Calculated properties

- AuLuPd4 in No. 216: PET-OMat-S (machine-learned potential) bulk modulus 137 GPa
- Cu2Ge3 in No. 194: PET-OMAD-S (machine-learned potential) bulk modulus 100 GPa
- HgInGa4Se8 in P-42m: PET-OMAD-S (machine-learned potential) bulk modulus 36 GPa
- GeMo3Nb3Si in No. 146: PBEsol bulk modulus 228 GPa
- NiAs-type IrSn in P63/mmc: r²SCAN bulk modulus 172 GPa
- Al2InO6Sc in No. 164: MACE-MPA-0 (machine-learned potential) bulk modulus 187 GPa
- BrIrTe in No. 156: LDA bulk modulus 38 GPa
- Fe3MnNi8 in No. 12: MACE-MPA-0 (machine-learned potential) bulk modulus 190 GPa
- Cr2N in No. 60: r²SCAN bulk modulus 301 GPa; vs measured: Cr2N (P-31m): bulk modulus = 275 GPa (powder, synchrotron X-ray diffraction in a diamond anvil cell)
- In2Mn in No. 123: r²SCAN bulk modulus 49 GPa
- C2NbSiTi3 in No. 63: PET-MAD-S 1.6 (machine-learned potential) bulk modulus 186 GPa
- Hg4S3Te in Pm: Stillinger-Weber (force field) bulk modulus 60 GPa